{"formula": "ordered W0.25Mo0.75O3", "sg": "Pm", "case": "+2.4% uniaxial strain parallel to [100]", "xc": "HSE06@PBE", "calculated E_gap [eV]": 3.42}
{"formula": "hcp Cu", "sg": "P63/mmc", "case": "biaxially strained by -1% in the (0001) plane", "xc": "EAM (force field)", "lowest zone-center optical phonon frequency (negative if imaginary) [1/cm]": 109.3}
{"formula": "Co4GeSi3", "sg": "R3", "case": "at 1.5 GPa", "xc": "AM05", "calculated E_gap [eV]": 0.00}
{"formula": "Cs2HgI4", "sg": "P21", "xc": "LDA", "remark": "doubtful", "effective mass of electrons [m_0]": 0.36}
{"formula": "tetragonal perovskite HfSrO3", "xc": "SCAN", "remark": "doubtful: it includes the strain energy of another functional's geometry", "energy relative to the Pm-3m phase [meV/atom]": -25.39}
{"formula": "AlB5N3As3", "sg": "C2", "xc": "PBE+D3(BJ)", "mean distance between the As site and its first-shell neighbors [Å]": 2.000}
{"formula": "YPdIn", "sg": "F-43m", "xc": "PBE", "cell volume per atom [A^3/atom]": 24.9}
{"formula": "RhTe", "sg": "F-43m", "expt.": "RhTe (P63/mmc): volume 19.51 Å³/atom (diffraction)", "xc": "PBEsol", "cell volume per atom [A^3/atom]": 24.8}
{"formula": "CdO", "sg": "Fm-3m", "case": "at 8 GPa", "xc": "PBE", "N(E) within ~0.2 eV of EF [states/eV per atom]": 0.036}
{"formula": "SnPdTh", "sg": "F-43m", "xc": "AM05", "E_f [eV/atom]": -0.88}
{"formula": "cubic Si3N4", "expt.": "bulk modulus 300 GPa (γ (cubic spinel), polycrystal)", "xc": "PET-OMat-S (machine-learned potential)", "bulk elastic modulus [GPa]": 302}
{"formula": "PbSn4Se5", "sg": "I4/mmm", "case": "+1.2% biaxial strain in the (001) plane", "xc": "PBEsol", "perpendicular strain ε⊥ along the (001) normal [%]": -0.192}